First-principles data

According to DFT-LDA, HgNiO2 [R-3m] has a density of states within about 0.2 eV of the Fermi energy of 0.465 states/eV per atom and a Fermi velocity averaged over the Fermi surface of 3.133 10⁵ m/s. According to r2SCAN meta-GGA, tetragonal dimolybdenum boride [No. 140] ((001) biaxial strain, ε = +2%) has a density of states within about 0.2 eV of the Fermi energy of 0.709 states/eV per atom, a strain energy E_s of 15.31 meV atom⁻¹ and a mean in-plane normal stress in the tension-positive convention of 9.625 GPa. In experiments on RuAl (Pm-3m), the shear modulus is 106 GPa (polycrystal, experimental column of Table 8) and the Young's modulus is 271 GPa (polycrystal, experimental column of Table 8). At the DFT (PBE) level, B2 RuAl shows a density of states within about 0.2 eV of the Fermi energy of 0.806 states/eV per atom, a Fermi velocity averaged over the Fermi surface of 5.498 10⁵ m/s, a G_VRH of 107.8 GPa, a Hill Young's modulus E_H of 275.0 GPa, an elastic tensor component C11 of 314.9 GPa and an elastic tensor component C12 of 147.8 GPa. At the DFT (PBE) level, WCu [P4/nmm] shows a density of states within about 0.2 eV of the Fermi energy of 0.527 states/eV per atom and a Fermi velocity averaged over the Fermi surface of 4.002 10⁵ m/s. At the DFT (PBE) level, VWC (vanadium tungsten carbide) [No. 31] (+1.6% [100] uniaxial strain) shows a density of states within about 0.2 eV of the Fermi energy of 0.534 states/eV per atom, a strain energy E_s of 3.313 meV atom⁻¹ and a stress along the uniaxial loading direction (positive for tension) of 5.942 GPa. According to r2SCAN meta-GGA, the Ni-Hg compound NiHg4 [No. 229] (remark: doubtful) has a density of states within about 0.2 eV of the Fermi energy of 0.230 states/eV per atom. According to r2SCAN meta-GGA, CoSe (cobalt(II) selenide) [No. 225] (at a pressure of 3 GPa) has a density of states within about 0.2 eV of the Fermi energy of 0.991 states/eV per atom and a Fermi velocity averaged over the Fermi surface of 4.985 10⁵ m/s. At the r2SCAN meta-GGA level, LaPtBi (lanthanum platinum bismuthide) [No. 187] (at a pressure of 2 GPa) shows a density of states within about 0.2 eV of the Fermi energy of 0.425 states/eV per atom and a Fermi velocity averaged over the Fermi surface of 3.845 10⁵ m/s. According to rVV10, Sn4SiC3 [No. 25] (at a pressure of 1 GPa) has a density of states within about 0.2 eV of the Fermi energy of 0.360 states/eV per atom. According to DFT (PBEsol), La3Al [Pm-3m] (on the lattice of La3Sn) has a density of states within about 0.2 eV of the Fermi energy of 1.284 states/eV per atom. At the rev-vdW-DF2 level, LiFeAs (lithium iron arsenide) [No. 129] (+1.5% [001] uniaxial strain) shows a density of states within about 0.2 eV of the Fermi energy of 0.624 states/eV per atom, a spin polarization near the Fermi level of -36.90 % and a largest atomic spin magnetic moment of 0.327 Bohr magnetons. According to DFT (PBE), TaCrMoC3 (tantalum chromium molybdenum carbide) [No. 156] (+2% biaxial strain parallel to (0001), zero out-of-plane strain) has a density of states within about 0.2 eV of the Fermi energy of 0.471 states/eV per atom, a spin polarization near the Fermi level of -1.72 %, a largest atomic spin magnetic moment of 1.701 Bohr magnetons, a strain energy E_s of 16.73 meV atom⁻¹ and a mean in-plane normal stress in the tension-positive convention of 12.64 GPa. At the DFT-LDA level, PbSiC2 [No. 25] (at a pressure of 1 GPa) shows a density of states within about 0.2 eV of the Fermi energy of 0.291 states/eV per atom and a Fermi velocity averaged over the Fermi surface of 8.013 10⁵ m/s. At the r2SCAN meta-GGA level, CaSc2NbO6 [R32] shows a density of states within about 0.2 eV of the Fermi energy of 0.349 states/eV per atom. At the r2SCAN meta-GGA level, PbSi3C6 [R3m] shows a density of states within about 0.2 eV of the Fermi energy of 0.171 states/eV per atom. According to DFT (PBE), ordered Zr0.5Ti0.5N [No. 123] has a density of states within about 0.2 eV of the Fermi energy of 0.435 states/eV per atom and a total energy with respect to the P3m1 structure of 26.44 meV atom⁻¹. Measurements on GdN (Fm-3m) find an ordered moment of 7 μB (film, 79.4 nm, for Gd, SQUID saturation magnetisation). At the WC level, rock salt gadolinium nitride (at a pressure of 8 GPa) shows a density of states within about 0.2 eV of the Fermi energy of 0.077 states/eV per atom, a spin polarization near the Fermi level of 54.17 % and a largest atomic spin magnetic moment of 6.947 Bohr magnetons. According to r2SCAN meta-GGA, WC-type NbN [P-6m2] (+3.6% shear strain between [1-100] and [11-20]) has a density of states within about 0.2 eV of the Fermi energy of 0.079 states/eV per atom, a strain energy E_s of 8.732 meV atom⁻¹ and a τ of 7.152 GPa. According to SCAN, the Ru-Ni-Cu compound RuNiCu [No. 107] has a density of states within about 0.2 eV of the Fermi energy of 1.128 states/eV per atom and a Fermi velocity averaged over the Fermi surface of 3.044 10⁵ m/s. According to rSCAN, Hg3CdS2Te2 [P4/mmm] (at 1.5 GPa) has a density of states within about 0.2 eV of the Fermi energy of 0.438 states/eV per atom. According to DFT (PBEsol), Pt3Zn3Ge2 (platinum zinc germanide) [No. 160] (lattice fixed to that of Pt3Zn3Sn2) has a density of states within about 0.2 eV of the Fermi energy of 0.451 states/eV per atom. At the WC level, TiC (titanium carbide) [No. 225] (lattice fixed to that of HfC) shows a density of states within about 0.2 eV of the Fermi energy of 0.176 states/eV per atom and a Fermi velocity averaged over the Fermi surface of 5.296 10⁵ m/s. According to DFT-LDA, the Na-Zn compound NaZn2 [No. 191] has a density of states within about 0.2 eV of the Fermi energy of 0.343 states/eV per atom. According to DFT (PBE), the Au-In-Sn compound Au3In4Sn2 [No. 164] (ordered P-3m1 structure with 33% unlike-atom pairs) has a density of states within about 0.2 eV of the Fermi energy of 0.355 states/eV per atom. At the WC level, WC-type molybdenum mononitride shows a density of states within about 0.2 eV of the Fermi energy of 0.529 states/eV per atom and a Fermi velocity averaged over the Fermi surface of 6.405 10⁵ m/s. At the RPBE level, Mo2RhPt [Pmm2] (-0.8% biaxial strain in the (100) plane) shows a density of states within about 0.2 eV of the Fermi energy of 0.836 states/eV per atom. At the DFT (PBEsol) level, TiNbN2 (titanium niobium nitride) [No. 123] shows a density of states within about 0.2 eV of the Fermi energy of 0.462 states/eV per atom and a total energy with respect to the C2/m structure of 10.76 meV atom⁻¹. At the DFT (PBE) level, HfTa2C2Si [P3m1] (+3% shear strain between [0001] and [1-100]) shows a density of states within about 0.2 eV of the Fermi energy of 0.414 states/eV per atom, a strain energy E_s of 2.520 meV atom⁻¹ and a τ of 2.594 GPa. At the RPBE+D3 level, cubic Laves phase Cu2Mg shows a density of states within about 0.2 eV of the Fermi energy of 0.412 states/eV per atom. According to PW91, VGe2 (vanadium digermanide) [No. 139] (at a pressure of 3 GPa) has a density of states within about 0.2 eV of the Fermi energy of 0.445 states/eV per atom and a Fermi velocity averaged over the Fermi surface of 4.702 10⁵ m/s. According to DFT (PBEsol), the K-Li-Sc compound KLi6Sc [No. 166] has a density of states within about 0.2 eV of the Fermi energy of 0.949 states/eV per atom. At the DFT (PBEsol) level, InH2Cl [P6/mmm] shows a density of states within about 0.2 eV of the Fermi energy of 0.142 states/eV per atom.